r2SCAN meta-GGA gives CuNiMn6O12 [P1] a net magnetic moment μ of 0.03 μ_B/atom. the Bethe-Salpeter equation (on r2SCAN's bands) gives Al₂B₂MgO₇ [No. 167] a BSE binding energy of the lowest singlet exciton of 1.360 eV, a splitting between the lowest singlet and the lowest bright exciton of 0.000 meV, an energy spacing from the lowest singlet exciton (S1) to the first nondark one of 0.000 meV, a total oscillator strength per unit volume of the lowest-energy bright exciton of 1.27 per nm³, a polarization-maximized oscillator strength of the lowest bright excitonic transition of 1.9 per nm³ and an energy of the lowest singlet exciton relative to the lowest triplet of 273.8 meV. r2SCAN meta-GGA gives Cs₂F₆Ti [No. 225] a volumetric mass density of 3.85 g/cm^3, an energy relative to competing phases of 7 meV atom⁻¹ and a cohesive energy of 4.80 eV atom⁻¹. When Cs2F6Ti (P-3m1) is measured, the density is 4.1 g/cm³. r2SCAN+rVV10 predicts that InMg₂NaTe₄ [No. 31] has an atomic volume of 35.5 A^3/atom. HSE06 hybrid DFT gives CuRbS [No. 194] a theoretical E_gap of 1.49 eV. r2SCAN+rVV10 gives BeBiCl₅ [No. 2] a ΔEf of -1.43 eV atom⁻¹. r2SCAN+rVV10 predicts that IO₄PTh [No. 29] has a volumetric mass density of 5.41 g/cm^3, an energy relative to competing phases of 9 meV atom⁻¹ and a cohesive energy of 6.15 eV atom⁻¹. r2SCAN+U gives Cl₄CrMn [No. 43] a ΔEf of -1.47 eV atom⁻¹. HSE06 hybrid DFT predicts that Li₃P₇ [No. 160] has a theoretical E_gap of 2.63 eV. GGA-PBEsol gives GdPtCu2Zn2 [Imm2] an energy to promote an f electron to empty band states (Hubbard-I limit) of 7.3 eV. r2SCAN meta-GGA gives BiCe₂In₅ [No. 139] a maximum on-site magnetic moment of 1.01 Bohr magnetons and an abs(P(EF)) of 0.0 %. r2SCAN meta-GGA gives szomolnokite (FeSO₄·H₂O) an atomic volume of 10.1 A^3/atom. In experiments on it, the volume is 10.12 Å³/atom (298 K, diffraction).